crystal & symmetry & case & functional & remark & result & lab value \\
\hline
NbAg & Cmmm & on the lattice of MoAg & SCAN & doubtful & average Fermi velocity 6.171 10⁵ m/s & - \\
HfGe2TiO8 & C2/m & -1% biaxial strain in the (010) plane & r²SCAN & - & hole eff. mass (directional harmonic avg.) 1.632 m_e; elastic strain energy 3.016 meV atom⁻¹; mean biaxial stress (tension positive) -4.259 GPa & - \\
BaSrNb$_{2}$O$_{6}$ & P4/mmm & - & rSCAN & doubtful: it includes the strain energy of another functional's geometry & ΔE$_{f}$ -3.15 eV per atom & - \\
ZnInAlO4 & Imma & - & r²SCAN & - & θ$_{D}$ from elastic constants 564.8 K & - \\
open-framework Si (Si24) & - & - & optB86b-vdW & - & calculated direct band gap 0.592 eV & smallest direct gap = 1.51 eV (single crystal, optical absorption) \\
MnHg$_{2}$S$_{3}$ & I$\bar{4}$m2 & (100) in-plane biaxial strain of +1% & GGA-PBE & - & net spin moment 0.00 μB/atom & - \\
LiLaSn$_{2}$O$_{6}$ & I$\bar{4}$2m & - & GGA-PBE & - & ΔE$_{f}$ -2.06 eV per atom & - \\
SrZnPF & P4/nmm & - & GGA-PBEsol & - & lattice parameter a 3.981 Å; c-axis lattice parameter 8.891 Å; ρ 4.784 g/cm³; mean distance to the closest neighbouring atom 2.456 Å & a = 4.032, c = 9.011 Å (diffraction) \\